Computed values

Within DFT (PBEsol), a sheet of FeRuCl<sub>6</sub> is found to have a maximum spin magnetic moment on a single atom of 3.655 μ_B. Within PBE+U, RhGd<sub>2</sub>As<sub>3</sub> in Pnma, no. 62 is found to have a maximum spin magnetic moment on a single atom of 6.900 μ_B. MnFeBiSrO<sub>6</sub> in R3, no. 146 (-4.5% uniaxial strain along [0001]) was studied in DFT-LDA, where its maximum spin magnetic moment on a single atom equals 3.759 μ_B. CrCuO<sub>2</sub> in C2/m, no. 12 (at 5 GPa) was studied in DFT (PBEsol), where its maximum spin magnetic moment on a single atom equals 2.599 μ_B. In the lab, CrCuO2 (R-3m) at ambient pressure shows an ordered moment of 2.8 μB (single crystal, for Cr, 5 K, neutron diffraction). Within DFT (PBEsol), HfNbTi2O8 in Cmmm, No. 65 is found to have a maximum spin magnetic moment on a single atom of 0.219 μ_B. ErNi4Ag in F-43m (-1.5% biaxial strain in the (001) plane) was studied in DFT (PBEsol), where its maximum spin magnetic moment on a single atom equals 2.652 μ_B and its avg. in-plane stress (+ = tension) equals -3.748 GPa. Within r2SCAN meta-GGA, MnBaF<sub>4</sub> in Cmc2<sub>1</sub>, no. 36 (spins alternating (001) planes) is found to have a maximum spin magnetic moment on a single atom of 4.600 μ_B and an energy relative to the FM-initialized state of -9.92 meV per Mn atom. When MnBaF4 (Cmc21) is measured, the ordered moment is 4.8 μB (for Mn, neutron diffraction). Ni<sub>3</sub>MnF<sub>8</sub> in P2/m, no. 10 (-0.8% biaxial strain in the (001) plane) was studied in DFT (PBEsol), where its maximum spin magnetic moment on a single atom equals 4.398 μ_B, its strain energy E<sub>s</sub> equals 0.654 meV/atom and its avg. in-plane stress (+ = tension) equals -0.904 GPa.